Computed values

At the PET-MAD-S 1.6 (machine-learned potential) level, Sn5S2Se3 (I4/mmm) shows a V/N of 26.4 Å3/atom.
When CsSnI3 (Pnma) is measured, the volume is 43.59 Å³/atom (300 K, diffraction). At the HSE level, CsSnI3 (Cmcm) shows a V/N of 46.3 Å3/atom.
According to HSE, Mg4ZnS5 (R3m) (uniaxial strain ε = -0.75% along [11-20]) has an average transverse strain of 0.242 %.
According to r²SCAN+D3(BJ), CuS2C2O6F6 (P-1) (-1% uniaxial strain along [010]) has a longest S–neighbour distance in the first coordination sphere of 1.461 Å and an average transverse strain of 0.190 %.
At the r²SCAN level, Bi2Si3O9 (P63/m) (pressure: 2 GPa) shows an a of 6.783 Å, a c lattice constant of 9.387 Å, a mass per unit volume of 5.738 g/cm3, a mean nearest-neighbour distance of 1.691 Å, a minimum distance from O to its nearest neighbors of 1.609 Å and a longest O–neighbour distance in the first coordination sphere of 1.647 Å.
According to r²SCAN+D3(BJ), NbOBrI2 (C2/m) (under biaxial strain of -1% in the (010) plane) has an a of 13.99 Å, a b-axis lattice constant of 3.851 Å, a c lattice constant of 12.09 Å, a mass per unit volume of 5.098 g/cm3, a mean nearest-neighbour distance of 2.373 Å and a minimum distance from Nb to its nearest neighbors of 1.930 Å.
According to GGA-PBEsol, NiPd2CuSn4 (C2/m) (-1.2% uniaxial strain along [001]) has a V/N of 18.6 Å3/atom.
At the GGA-PBEsol level, Ca2AuP (R3m) (remark: without LO-TO splitting) shows an ω_max(Γ) of 266 cm⁻¹.
According to r²SCAN+SOC, Ag7Sn (Fmmm) has a formation energy from the elements of 0.01 eV/atom.
At the DFT-LDA level, In2SeS (Cm) shows an orientationally averaged effective hole mass (harmonic average) of 0.252 mₑ.
According to MS-PBEl, Ga3Sn5 (Pmmm) (remark: doubtful) has a N(E) within ~0.2 eV of E_F of 0.434 states/eV per atom.
According to EAM (force field), Co4Ni3Pd (P2/m) has a bulk elastic modulus of 173 GPa.
At the rev-vdW-DF2 level, LaClAt2 (R3m) ((0001) plane strained biaxially by +3%, remaining dimensions unchanged) shows an orientationally averaged effective hole mass (harmonic average) of 0.526 mₑ, an E(ε) − E(0) of 16.40 meV/atom and a half-trace of the in-plane stress tensor (compression negative) of 2.170 GPa.
At the GLLB-SC level, BeMg3S4 (I-42m) shows an orientationally averaged effective hole mass (harmonic average) of 0.750 mₑ.
According to HSE, Zr3TiSb4 (P-3m1) (remark: doubtful: it includes the strain energy of another functional's geometry) has a formation energy from the elements of -0.72 eV/atom.
According to r²SCAN+D3(BJ), PtN2O2 (R-3m) (uniaxial strain ε = -2.4% along [1-100]) has a V/N of 13.3 Å3/atom.
At the PET-OMAD-S (machine-learned potential) level, Ti2NbCo4Ge4 (Immm) (under biaxial strain of +1.5% in the (010) plane) shows a V/N of 13.6 Å3/atom.
According to MACE-MPA-0 (machine-learned potential), HfTiSi4C6 (Cm) has a G_VRH of 62.69 GPa, a Young's modulus (Voigt–Reuss–Hill average) of 166.4 GPa, a Poisson's ratio from the Hill-averaged bulk and shear moduli of 0.327, a longitudinal sound speed in the polycrystalline material of 7.121 km/s, a v_t (polycrystal) of 3.611 km/s and a Debye temperature from elastic wave velocities of 529.0 K.
At the HISS level, Ag12Al5Sn (P-62m) shows a N(E) within ~0.4 eV of E_F of 0.251 states/eV per atom.
According to GGA-PBEsol, Ti5WCo4 (P4/mmm) has a V/N of 13.2 Å3/atom.
At the r²SCAN level, Pd2Pt6In (Imm2) (under biaxial strain of +2.25% in the (100) plane) shows an a of 3.804 Å, a b-axis lattice constant of 8.622 Å, a c lattice constant of 8.633 Å, a mass per unit volume of 17.57 g/cm3, a mean nearest-neighbour distance of 2.772 Å and a minimum distance from In to its nearest neighbors of 2.774 Å.
According to r²SCAN, Ni3Ti-type TiPt3 (under biaxial strain of +1% in the (10-10) plane) has a N(E) within ~0.4 eV of E_F of 0.511 states/eV per atom, an E(ε) − E(0) of 4.133 meV/atom and a half-trace of the in-plane stress tensor (compression negative) of 4.338 GPa.
At the HISS level, C4H5N3O5 (P-1) shows a calculated band-gap energy of 4.03 eV.
At the HSE level, PdCoIn4 (P4/mmm) shows a N(E) within ~0.2 eV of E_F of 0.450 states/eV per atom.
At the HSE level, PtCo3Ga4 (R3) (spins ferromagnetic) shows a max. atomic spin moment m_s of 1.506 μ_B.
At the PET-OMat-S (machine-learned potential) level, NbNi2Ag3Al2 (P3m1) shows a formation energy from the elements of -0.02 eV/atom.
At the HSE level, Ca2InBi5 (I4/mmm) shows a V/N of 29.9 Å3/atom.
At the LAK level, a two-dimensional structure of Sb2SeS2 shows an electron affinity χ of 4.08 eV.
As measured, TiS2 (CdI2 type, P-3m1) has a band gap of 0.3 eV (single crystal). At the GGA-PBEsol level, TiS2 (C2/m) shows a calculated band-gap energy of 0.15 eV.
At the GGA-PBEsol level, L10 MnGa (P4/mmm) (uniaxial ε_[110] = +3%, ε_⊥ = 0) (remark: not the ground state) shows a mean nearest-neighbour distance of 2.566 Å, a minimum distance from Mn to its nearest neighbors of 2.566 Å and a longest Mn–neighbour distance in the first coordination sphere of 2.821 Å.
At the r²SCAN+SOC level, ZrTa2Fe3 (P4/mmm) (FM state) shows a N(E) within ~0.4 eV of E_F of 0.668 states/eV per atom, a max. atomic spin moment m_s of 1.353 μ_B and a largest absolute orbital contribution to an atom's magnetic moment of 0.031 μ_B.
At the r²SCAN level, Zr3NbMn4 (Pmmm) shows a N(E) within ~0.2 eV of E_F of 0.856 states/eV per atom, a degree of spin polarisation around E_F of -67.19 % and a max. atomic spin moment m_s of 0.929 μ_B.